First-principles data

formula & symmetry & system & method & remark & result & experiment \\
\hline
ZnNi2O4 spinel & - & - & DFT-LDA & - & formation energy -1.30 eV per atom & - \\
bismuth oxytelluride & C2/m, no. 12 & - & DFT (PBE) & - & theoretical band gap 0.00 eV & - \\
InAlNSb & R3m, no. 160 & (11-20) surface plane, 5.8 Å film & DFT-LDA & - & surface energy 0.59 J/m² & - \\
barium monosilicide & Cmcm, no. 63 & (001) surface plane, 10.4 Å film & SCAN & doubtful: it includes the strain energy of another functional's geometry & surface energy 0.57 J/m² & - \\
WMo2CrN4 & P3m1, no. 156 & - & DFT (PBE) & doubtful & density of states within about 0.4 eV of the Fermi level 0.547 states/eV per atom & - \\
hexagonal sodium bismuthide & P6_3/mmc, no. 194 & neutral V(Bi), 24-atom cell & mBJ & - & theoretical widest gap near the Fermi level 0.844 eV; theoretical gap between filled and empty levels 0.000 eV & Na3Bi (6-layer polytype, P63/mmc): band gap 0.07 eV (film, 4 layers, 4.5 K, scanning tunnelling spectroscopy) \\
chalcopyrite copper gallium diselenide & I-42d, no. 122 & (110) surface plane, 7.9 Å film & PBE+D3(BJ) & - & ionization energy 5.12 eV & - \\
ordered AlAs0.5Sb0.5 & R3m, no. 160 & (11-20) surface plane, 18.7 Å film & DFT (PBEsol) & - & theoretical band gap 0.46 eV & - \\
Ge3Si2C & Imm2 & neutral Ge vacancy (next to 4 Si), 30-atom cell & GFN1-xTB (tight binding) & - & density of states within about 0.4 eV of the Fermi level 0.070 states/eV per atom & - \\
ZrGaH3 & Cmcm, no. 63 & (001) surface plane, 8.2 Å film & DFT-LDA & doubtful: it includes the strain energy of another functional's geometry & surface energy 0.95 J/m² & - \\
Sn2HfGeSi2N8 & Pm, no. 6 & neutral V(N) (site 5 of 8), 28-atom cell, from the pure elements & DFT-LDA & - & formation energy 2.08 eV & - \\
InGaAl4N6 & Cm & neutral Ga interstitial, 24-atom cell & PBE0+D3(BJ)-ATM & doubtful & theoretical widest gap near the Fermi level 1.728 eV & - \\
LiRhAl2 & I4/mmm & neutral Rh vacancy, under +2% of biaxial strain in the (001) plane, 32-atom cell, from the pure elements & r2SCAN meta-GGA & doubtful: it includes the strain energy of another functional's geometry & formation energy 3.36 eV & - \\
hcp Ru & P63/mmc & (10-10) surface, 9.4 Å film & MACE-MPA-0 (machine-learned potential) & - & surface energy 2.86 J/m² & - \\
ordered Mg2Ge0.5Si0.5O4 & P3m1, no. 156 & neutral V(O) (site 3 of 4), 28-atom cell, from the pure elements & r2SCAN meta-GGA & doubtful & formation energy 6.62 eV & - \\
MoSeTe & P-6m2, no. 187 & Nb(Mo) (next to 3 Se and 3 Te), 8.33% Nb & rev-vdW-DF2 & - & lattice constant a 3.433 Å; lattice constant c 26.93 Å; mean distance from the doped site to its 6 nearest neighbours 2.677 Å; change in volume per atom 0.227 % & - \\
TiSnO4 & I-4m2, no. 119 & Ta(Sn), 1 in 5 & vdW-DF-cx & doubtful: the moment doesn't fit the electron count, so bands are partly filled on this k-mesh & net spin moment of the cell 0.778 μB; largest spin moment on one atom 0.156 μB & - \\
CaF2 & - & (111) film, about 9 Å thick, with Br for the outermost F & r2SCAN meta-GGA & - & theoretical band gap 4.76 eV & - \\
MgI2O6 & P3, no. 143 & - & HSEsol & - & theoretical band gap 4.12 eV & - \\
β-Si3N4 & P63/m & B substituting for Si, 16.7% B & AM05 & doubtful: the moment doesn't fit the electron count, so bands are partly filled on this k-mesh & net spin moment of the cell 0.541 μB; largest spin moment on one atom 0.174 μB & - \\
ordered InP0.5As0.5 & P3m1, no. 156 & Si(As) (site 3 of 3), 8.33% Si & r2SCAN meta-GGA & doubtful: the moment doesn't fit the electron count, so bands are partly filled on this k-mesh & net spin moment of the cell 0.556 μB; largest spin moment on one atom 0.089 μB & - \\
Zr10Al3Sb3 & P-62m & Ga substituting for Al, 1 in 6 & vdW-DF & - & density of states within about 0.4 eV of the Fermi level 0.659 states/eV per atom & - \\
Cd2As3P & C2 & - & DFT (PBEsol) & - & density 5.591 g/cm³; mean distance to the nearest neighbour 2.433 Å; lattice constant a 8.967 Å; lattice constant b 8.009 Å; lattice constant c 4.605 Å; β of the conventional cell 120.3 ° & - \\
TiNb3Ru6Al2 & P-3m1, no. 164 & (10-10) surface plane, 7.5 Å film & rev-vdW-DF2 & doubtful: it includes the strain energy of another functional's geometry & surface energy 2.88 J/m² & - \\